Calculated properties

r2SCANh gives CaV3O8 (P21/m) a calculated smallest valence-to-conduction band separation at the same k-point of 0.67 eV, a density of 3.56 g cm⁻³ and an E_compound − E_competing phases of 26 meV/atom.

In experiments on Rb2AgPS4 (P-1), the band gap is 2.6 eV (298 K, diffuse reflectance). HSE06 gives Rb₂AgPS₄ (P1̄, no. 2) a calculated smallest valence-to-conduction band separation at the same k-point of 3.49 eV and a calculated band gap in the presence of spin-orbit coupling of 3.42 eV.

HSE06 gives macedonite (PbTiO₃) a calculated smallest valence-to-conduction band separation at the same k-point of 3.98 eV.

HSE06 predicts that Dy2HfO5 (P-1) (remark: 4f levels left out) has a calculated smallest valence-to-conduction band separation at the same k-point of 5.70 eV.

Experiment gives Mg2InSbO6 (rhombohedral Mg3TeO6 type, R-3) a density of 5.43 g/cm³ (X-ray density). HSE06 gives Mg₂InSbO₆ (R3, no. 146) a calculated smallest valence-to-conduction band separation at the same k-point of 4.27 eV, a density of 5.67 g cm⁻³ and an E_compound − E_competing phases of -3 meV/atom.

HSE06 predicts that Ag2CuAsO4 (P1) has a calculated smallest valence-to-conduction band separation at the same k-point of 1.70 eV and a calculated band gap in the presence of spin-orbit coupling of 1.07 eV.

HSE06 gives Sm₃TmO₆ (R3̄, no. 148) (remark: 4f levels left out) a calculated smallest valence-to-conduction band separation at the same k-point of 5.61 eV and a calculated band gap in the presence of spin-orbit coupling of 5.57 eV.

HSE06 gives InTeS (P21/c) a calculated smallest valence-to-conduction band separation at the same k-point of 1.04 eV and a calculated band gap in the presence of spin-orbit coupling of 0.48 eV.

Experimentally, CsCu5S3 (Pmma) has a band gap of 1.41 eV (UV-vis diffuse reflectance). r2SCAN predicts that orthorhombic CsCu₅S₃ has a calculated smallest valence-to-conduction band separation at the same k-point of 0.58 eV.

HSE06 predicts that MgHfBr₆ (P3̄1c, no. 163) has a calculated smallest valence-to-conduction band separation at the same k-point of 4.34 eV.

HSE06 predicts that Li₃Ca₂SbO₆ (C2/m, no. 12) has a calculated smallest valence-to-conduction band separation at the same k-point of 5.11 eV, a density of 3.80 g cm⁻³ and an E_compound − E_competing phases of 20 meV/atom.

HSE06 gives Mg(BF₄)F (C2/c, no. 15) a calculated smallest valence-to-conduction band separation at the same k-point of 9.99 eV.

r2SCAN+rVV10 predicts that RuSbS (P2₁/c, no. 14) has a calculated smallest valence-to-conduction band separation at the same k-point of 1.29 eV.

HSE06 predicts that Sn₂SiO₆ (C2/c, no. 15) has a calculated smallest valence-to-conduction band separation at the same k-point of 3.89 eV and a calculated band gap in the presence of spin-orbit coupling of 3.89 eV.

In experiments on TiO(SO4) (phase not stated), the density is 2.96 g/cm³. HSE06 predicts that TiO(SO₄) (Pnma, no. 62) has a calculated smallest valence-to-conduction band separation at the same k-point of 3.77 eV, a density of 2.78 g cm⁻³ and an E_compound − E_competing phases of -44 meV/atom.

HSE06 predicts that CaFe2O4-type BaHo₂O₄ (remark: 4f levels left out) has a calculated smallest valence-to-conduction band separation at the same k-point of 4.78 eV and a calculated band gap in the presence of spin-orbit coupling of 4.76 eV.

Experimentally, Mg0.2Zn0.8O (alloy, Fm-3m) has a smallest direct gap of 4.73 eV (film, abstract says band gap). HSE06 predicts that ordered Mg₀.₂Zn₀.₈O (P3m1, no. 156) has a calculated smallest valence-to-conduction band separation at the same k-point of 2.73 eV.

HSE06 predicts that LaMoO₄ (C2/c, no. 15) has a calculated smallest valence-to-conduction band separation at the same k-point of 1.44 eV.

HSE06 predicts that SrNb₆O₁₆ (Amm2, no. 38) has a calculated smallest valence-to-conduction band separation at the same k-point of 3.79 eV.

r2SCAN+U gives Y₂MnFeO₆ (P2₁/c, no. 14) a calculated smallest valence-to-conduction band separation at the same k-point of 1.33 eV.

HSE06 predicts that Ca₂ZrSi₄O₁₂ (P2₁/m, no. 11) has a calculated smallest valence-to-conduction band separation at the same k-point of 6.95 eV.

HSE06 predicts that Bi4Se3S3 (Pmc21) has a calculated smallest valence-to-conduction band separation at the same k-point of 1.68 eV.

HSE06 gives Ag₂Zn(CO₃)₂ (R3̄, no. 148) a calculated smallest valence-to-conduction band separation at the same k-point of 3.55 eV and a calculated band gap in the presence of spin-orbit coupling of 3.12 eV.

HSE06 predicts that HgCd₂SeS₂ (Cmc2₁, no. 36) has a calculated smallest valence-to-conduction band separation at the same k-point of 1.39 eV and a calculated band gap in the presence of spin-orbit coupling of 1.34 eV.